Simulation summary

compound & space group & system & method & remark & result & observed \\
\hline
cubic PbTiO3 & Pm-3m & - & HSEsol & - & calculated electronic band gap 2.70 eV & - \\
Fe & I4/mmm & -3.6% biaxial strain in the (110) plane, other dimensions held & PBEsol & - & total magnetic moment per atom 0.00 μB per atom & Fe (bct, I4/mmm): saturation moment per atom 2.2 μB (40 K, 0.8 nm film on MgO(001), Au capped, polarised neutron reflection) \\
MgGeO3 & Cm, #8 & +3% shear strain between [010] and [100] & PBE & doubtful: the gap is so narrow that the bands may be crossed or inverted & calculated electronic band gap 0.11 eV & unstrained MgGeO3 (Pbca): optical gap 5.68 eV (polycrystal, 295 K, diffuse reflectance) \\
rock salt LuS & Fm-3m, #225 & - & r2SCAN+rVV10 & - & enthalpy of formation -2.16 eV/atom & formation enthalpy -416.6 kJ/mol (powder, 298 K, Knudsen effusion mass spectrometry with Gibbs-Duhem integration) \\